MnFePd (No. 107) | optB88-vdW (remark: not the ground state) | density of states within about 0.2 eV of the Fermi level 0.892 states/eV per atom | mean Fermi velocity 2.610 10⁵ m/s | spin polarisation near the Fermi level -41.20 % | largest spin moment on one atom 3.403 μB
Mo2Ru3Ni (P-6m2), +2.25% shear strain between [11-20] and [1-100] | GGA-PBEsol | density of states within about 0.2 eV of the Fermi level 1.158 states/eV per atom | spin polarisation near the Fermi level -8.41 % | largest spin moment on one atom 0.202 μB | energy relative to the unstrained cell 2.536 meV/atom | shear stress 2.584 GPa
HfTaN (Pmn21) | DFT-LDA | density of states within about 0.2 eV of the Fermi level 0.271 states/eV per atom
Ni2CuAl (No. 139), +1% biaxial strain in the (001) plane, other dimensions held | GGA-PBEsol | density of states within about 0.2 eV of the Fermi level 0.326 states/eV per atom | mean Fermi velocity 6.736 10⁵ m/s
MgYIr2Ga2 (P-3m1) | DFT-LDA | density of states within about 0.2 eV of the Fermi level 0.306 states/eV per atom
Cd2AuAg (No. 225) | LDA+SOC | density of states within about 0.2 eV of the Fermi level 0.244 states/eV per atom | mean Fermi velocity 14.44 10⁵ m/s
Ni6Ge2Si (No. 189) | DFT-LDA | density of states within about 0.2 eV of the Fermi level 0.317 states/eV per atom
MoVSi2 (No. 10) | LAK | density of states within about 0.2 eV of the Fermi level 0.627 states/eV per atom | mean Fermi velocity 5.594 10⁵ m/s
AlCu (Cmcm) | mBEEF | density of states within about 0.2 eV of the Fermi level 0.272 states/eV per atom | mean Fermi velocity 10.04 10⁵ m/s
SrCdZn2In (No. 44) | GGA-PBEsol | density of states within about 0.2 eV of the Fermi level 0.461 states/eV per atom | Drude plasma energy (mean over directions) 6.058 eV | resistivity times mean free path, ρλ (mean over directions) 11.69 10⁻¹⁶ Ω m²
ScIr2Ga (No. 225), +2% biaxial strain in the (110) plane | r²SCAN | density of states within about 0.2 eV of the Fermi level 0.137 states/eV per atom | energy relative to the unstrained cell 13.36 meV/atom | mean in-plane stress, positive in tension 6.794 GPa
NiIn2 (No. 225), -1% biaxial strain in the (001) plane | r2SCAN+rVV10 | density of states within about 0.2 eV of the Fermi level 0.418 states/eV per atom | mean Fermi velocity 10.24 10⁵ m/s | energy relative to the unstrained cell 2.130 meV/atom | mean in-plane stress, positive in tension -1.759 GPa
WNbGeSi3 (No. 8) | GGA-PBEsol | density of states within about 0.2 eV of the Fermi level 0.258 states/eV per atom | shear modulus (Hill average) 158.4 GPa | Young's modulus (Hill average) 374.9 GPa | Drude plasma energy (mean over directions) 4.095 eV | resistivity times mean free path, ρλ (mean over directions) 18.26 10⁻¹⁶ Ω m² | Poisson's ratio (Hill average) 0.183
Cr2FeAl (No. 47), +2.4% biaxial strain in the (001) plane | BLYP (remark: doubtful) | density of states within about 0.2 eV of the Fermi level 0.893 states/eV per atom | mean Fermi velocity 2.069 10⁵ m/s | spin polarisation near the Fermi level -80.26 % | largest spin moment on one atom 1.835 μB
Nb5Cr (No. 65), -3.6% biaxial strain in the (010) plane, other dimensions held | r²SCAN (remark: doubtful: the average over energy may be far from the value at the Fermi level itself, and can even change the other way) | density of states within about 0.2 eV of the Fermi level 1.172 states/eV per atom
B20 MnGe, at 15 GPa | DFT-LDA | density of states within about 0.2 eV of the Fermi level 0.617 states/eV per atom | spin polarisation near the Fermi level 9.16 % | largest spin moment on one atom 2.076 μB [lab value: MnGe (B20, P213) at ambient pressure: ordered moment = 1.81 μB (for Mn, neutron powder diffraction)]
In4PNSb2 (No. 38) | HSE | density of states within about 0.2 eV of the Fermi level 0.172 states/eV per atom
Ag3Au5 (No. 38) | M11-L | density of states within about 0.2 eV of the Fermi level 0.263 states/eV per atom
D022 TiAl3 | HSE12s | density of states within about 0.2 eV of the Fermi level 0.340 states/eV per atom | mean Fermi velocity 6.077 10⁵ m/s
SrCa2Cu (No. 99), on the lattice of SrCa2Au | GGA-PBEsol | density of states within about 0.2 eV of the Fermi level 0.951 states/eV per atom | mean Fermi velocity 3.243 10⁵ m/s | Drude plasma energy (mean over directions) 3.432 eV | Drude plasma energy (in the basal plane) 3.301 eV | Drude plasma energy (along c) 3.679 eV | resistivity times mean free path, ρλ (mean over directions) 19.45 10⁻¹⁶ Ω m²
2H-TaSe2, +1.6% uniaxial strain along [1-100], other dimensions held | HSE06+D3(BJ) | density of states within about 0.2 eV of the Fermi level 0.645 states/eV per atom | energy relative to the unstrained cell 2.924 meV/atom | uniaxial stress, positive in tension 2.827 GPa
ScSb (No. 194), at 2 GPa | DFT-LDA | density of states within about 0.2 eV of the Fermi level 0.252 states/eV per atom | mean Fermi velocity 5.231 10⁵ m/s
YCuNiGe2 (No. 119) | HSE | density of states within about 0.2 eV of the Fermi level 0.287 states/eV per atom
Au3Cu5 (No. 65) | r²SCAN | density of states within about 0.2 eV of the Fermi level 0.286 states/eV per atom